First-principles data

Hg3BeS4 in No. 121 was studied in the Bethe-Salpeter equation for an X-ray absorption spectrum (on r2SCAN's bands), where its Be K-edge XANES first-peak cross section (BSE) equals 3.30 Mb.
inverse spinel NiFe2O4 in No. 74 was studied in Boltzmann equation in the hybrid HSE06 (remark: without scattering by spins), where its κL,max/κL,min at 300 K (HSE06, BTE) equals 1.06, its HSE06 Boltzmann-transport lattice thermal conductivity κl along the poorest-conducting direction at 300 K equals 26.49 W m⁻¹ K⁻¹, its orientationally averaged κph at T = 300 K from the BTE with HSE06 force constants equals 27.45 W m⁻¹ K⁻¹ and its κl,avg (HSE06, T = 300 K, grain size 20 nm) equals 5.88 W m⁻¹ K⁻¹. When NiFe2O4 (Fd-3m) is measured, the thermal conductivity is 12.3 W/(m K) (polycrystal, 93.3% dense, 300 K, laser flash diffusivity).
Within HSE06, with r2SCAN's spin-orbit correction, AlGeO3 in P-31m (wavelength: 213, thickness: 1200, diameter: 40, bias: 3, gap: HSE06, bands: semilocal, electron mobility: 60) (remark: with an input set by hand) is found to have a calculated photodiode band gap of 5.04 eV.
Ba3ThSe7 in No. 44 was studied in r2SCAN's bands fitted to HSE06's (with spin-orbit coupling), where its Eg used (HSE06+SOC) equals 1.72 eV.
Within r²SCAN, Ca2La in No. 63 is found to have a maximum local magnetic moment of 0.41 μB, a saturation magnetic polarisation Js of 0.08 T, a modulus of the electron spin polarization P(EF) of 21 % and a min(E_non-FM) − EFM of 9 meV per magnetic atom.
Tb3AlS6 in No. 36 was studied in HSE06 (remark: 4f levels left out), where its calculated Eg^dir equals 3.14 eV.
Within r2SCAN, contact part, Bi2Fe4O9 in Pbam is found to have a Fermi contact hyperfine field at Fe of 28.2 T.
Ti2In in No. 164 was studied in r²SCAN, where its bulk modulus K equals 104 GPa.
CrSbS3 in Pnma was studied in r2SCAN+rVV10, where its V/N equals 20.3 Å^3/atom.
Within Boltzmann equation in r2SCAN, Sc3InS6 in No. 146 is found to have a r2SCAN BTE coherent share of κ_lat at 300 K of 10.04 %, a maximum-to-minimum directional phonon thermal conductivity ratio at 300 K from the r²SCAN functional of 1.14, a smallest principal value of the lattice thermal conductivity tensor at 300 K calculated with the r²SCAN functional of 2.75 W m⁻¹ K⁻¹, a mean relative phonon linewidth at 300 K (r2SCAN) of 2.3 % and an average κL at 300 K (BTE, r2SCAN) of 2.88 W m⁻¹ K⁻¹.
HfTiAl in No. 194 was studied in r2SCAN, with independent particles, where its film k at 365 nm equals 2.77 and its film refractive index at 365 nm equals 2.38.
Within r2SCANh, GaAl2As3 in No. 9 is found to have a static dielectric constant κ of 10.7.
Zn3MnS4 in No. 121 was studied in r²SCAN, where its shear modulus of elasticity equals 30 GPa and its Young's modulus E equals 78 GPa.
Cd2TeSe in No. 160 was studied in HSE06+D3, where its heat of formation equals -0.56 eV per atom.
Hg2CdS3(010) in No. 44 was studied in r²SCAN, where its surface energy σ equals 0.25 J/m^2.
Within r2SCAN+rVV10, CaGaP in Pnma is found to have a bulk modulus K of 60 GPa.